Formula & Space group & System & Theory & Remark & Result & experiment \\
\hline
W2Mo2S7Se & P3m1 & at 2 GPa & GFN1-xTB (tight binding) & doubtful: it relaxed to a cell whose proportions differ from the given one's by over 8% & mean atomic volume 17 Å^3/atom & - \\
γ-silicon nitride & - & - & HSE03 & - & computed direct band gap 4.410 eV & band gap = 5.05 eV \\
MgGe$_2$ZrO$_5$ & P3m1 & -0.75% biaxial strain in the (0001) plane & HSE06@PBE & - & computed direct band gap 2.577 eV & - \\
defect chalcopyrite zinc indium selenide & - & - & r2SCAN & - & computed direct band gap 1.494 eV & smallest direct gap = 1.82 eV (thiogallate, 300 K, optical) \\
CuAu-ordered GaAs$_{0.5}$Sb$_{0.5}$ & P$\bar{4}$m2 & - & PET-OMat-S (machine-learned potential) & - & mean atomic volume 27 Å^3/atom & - \\
CrGeTe3 & - & sheet, -1.2% biaxial strain in its plane & r2SCAN & - & largest single-site spin moment (m$_{max}$) 2.954 μ_B & - \\
ZrN (zirconium nitride) & P6$_3$/mmc & - & SevenNet-l3i5 (machine-learned potential) & - & lowest ω$_{opt}$(Γ) (< 0 if imaginary) 169.6 cm^-1 & - \\
YTaO$_4$ (yttrium tantalate) & P$\bar{4}$m2 & at 1.5 GPa & PBE & doubtful & electron band mass 0.67 m_e & - \\